First-principles data

Within DFT-PBEsol, γ-Si3N4 [Fd-3m] is found to have a volume per atom of 8.3 Å³ per atom. Measurements on Si3N4 (P63/m) find a volume of 10.40 Å³/atom (295 K, diffraction).

BiSb₇ [R3m, No. 160] was studied in MACE-MPA-0 (machine-learned potential), where its volume per atom equals 33.0 Å³ per atom.

Within PET-OMat-S+D3(BJ) (machine-learned potential), WAlO4 [C2/m] (remark: doubtful; without LO-TO splitting) is found to have a maximum zone-center phonon frequency (no LO-TO splitting) of 840 cm-1.

Within optB88-vdW, ScGe [Cmcm] is found to have a DOS within ~0.2 eV of EF of 0.526 states/eV per atom and an average Fermi velocity of 4.280 10⁵ m/s.